DFT results

Formula & Symmetry & Case & measured & Functional & Remark & Result \\
\hline
KMnCl$_{3}$ & Pm$\bar{3}$m & biaxial ε$_{∥}$ = -3%, (111) plane & - & r2SCAN+rVV10 & - & magnetization M 0.00 μB per atom \\
CS$_{2}$ & Pnma & pressurized to 1 GPa & - & HSE06+D3 & - & calculated minimum direct band gap 4.016 eV \\
WCu$_{7}$ & Fm$\bar{3}$m & - & - & mBEEF & doubtful: a missing or small moment may come from starting with too little spin, or none & D(E) averaged from about 0.2 eV below to about 0.2 eV above E$_{F}$ 0.985 states/eV per atom \\
Ba$_{3}$SrSi$_{2}$O$_{8}$ & Amm2 & - & - & MACE-MPA-0 (machine-learned potential) & - & lowest zone-center optical phonon frequency (negative if imaginary) -205.7 cm-1 \\
Pb4PSbBr2 & P2/m & - & - & PET-OMat-S (machine-learned potential) & - & lowest zone-center optical phonon frequency (negative if imaginary) 11.75 cm-1 \\
InB$_{2}$ & P6/mmm & - & - & HSE & doubtful: it includes the strain energy of another functional's geometry & formation energy per atom 0.56 eV per atom \\
YCo2Mg3 & P6/mmm & - & - & HSE03 & - & D(E) averaged from about 0.2 eV below to about 0.2 eV above E$_{F}$ 0.549 states/eV per atom; spin polarisation in the vicinity of the Fermi level -12.41 %; second-order elastic constant C$_{11}$ 42.26 GPa; second-order elastic constant C$_{12}$ 95.33 GPa; second-order elastic constant C$_{13}$ 42.46 GPa; second-order elastic constant C$_{33}$ 104.2 GPa \\
UVC$_{2}$ & Pnma & uniaxial [001] strain of +1.5% & - & r²SCAN & - & longest C–X distance (X = first-shell neighbor) 2.448 Å; mean transverse strain ε$_{trans}$ -0.444 % \\
Ge$_{5}$Si$_{4}$C & Imm2 & biaxial ε$_{∥}$ = +1.5%, (001) plane & - & GGA-PBEsol & - & D(E) averaged from about 0.2 eV below to about 0.2 eV above E$_{F}$ 0.086 states/eV per atom; E$_{strain}$ 4.054 meV/atom; average in-plane normal stress (+ tensile, − compressive) 2.282 GPa \\
MoPt$_{3}$ & Pm$\bar{3}$m & biaxial ε$_{∥}$ = -0.75%, (001) plane & - & PBEsol+DMFT & - & long-time d-shell moment in the paramagnet (maximum over sites) 0.752 Bohr magnetons; max. instantaneous d moment 1.956 Bohr magnetons; quasiparticle mass renormalization 1.353 \\
C$_{16}$H$_{22}$N$_{2}$O$_{4}$S & P1 & pressurized to 4 GPa & - & HLE17 & - & electron effective mass 0.99 mₑ \\
HfZrTaSe$_{6}$ & R3 & - & - & r2SCAN+D3(BJ) & - & formation energy per atom -1.32 eV per atom \\
Ti$_{3}$Rh$_{6}$In$_{2}$Sn & Immm & - & - & GGA-PBEsol & - & compression modulus 202 GPa \\
CuGa$_{2}$Te$_{4}$ & C2 & - & - & HISS & doubtful: it includes the strain energy of another functional's geometry & ΔE relative to the I$\bar{4}$2m configuration 5.632 meV/atom \\
Rb$_{2}$ZnCl$_{2}$Br$_{2}$ & I4/mmm & - & - & LDA & - & calculated minimum direct band gap 2.945 eV \\
Sn$_{3}$Se$_{2}$Te & Cmc2$_{1}$ & - & - & SOGGA & doubtful: it includes the strain energy of another functional's geometry & formation energy per atom -0.23 eV per atom \\
FeN3O3Br & P63mc & - & - & r2SCAN+D3(BJ) & - & calculated minimum direct band gap 1.576 eV \\
TaMo$_{6}$ & I4/mmm & - & - & PET-MAD-S 1.6 (machine-learned potential) & - & formation energy per atom -0.07 eV per atom \\
Cd$_{5}$OTe$_{4}$ & I$\bar{4}$m2 & uniaxial ε_[001] = -3.6%, ε$_{⊥}$ = 0 & - & evGW0@PBEsol & - & calculated band gap 1.20 eV \\
Ga & Im$\bar{3}$m & - & - & WC & - & D(E) averaged from about 0.2 eV below to about 0.2 eV above E$_{F}$ 0.403 states/eV per atom; ⟨v$_{F}$⟩ 16.36 10⁵ m/s; total-energy difference E − E_Pa$\bar{3}$ -8.11 meV/atom \\
In$_{5}$GaAs$_{3}$Sb$_{3}$ & Pmm2 & - & - & PET-OMat-S (machine-learned potential) & - & formation energy per atom -0.16 eV per atom \\
sigma-Ni$_{2}$P$_{2}$O$_{7}$ & - & - & volume 10.42 Å³/atom (diffraction) & GGA-PBEsol & not the ground state & mean atomic volume 10.2 A^3/atom \\
Zn$_{2}$Hg$_{3}$SeTe$_{4}$ & Immm & - & - & PET-OMat-S (machine-learned potential) & without LO-TO splitting & highest Γ-point phonon frequency 122 cm-1 \\
Ru$_{2}$PtAl$_{3}$ & P4/mmm & - & - & r²SCAN & - & density ρ 9.772 g/cm^3; mean distance to the closest neighbouring atom 2.566 Å; lattice parameter a 3.019 Å; unit-cell edge length c 8.912 Å; average nearest-neighbor distance at the 8-coordinate Ru site 2.567 Å \\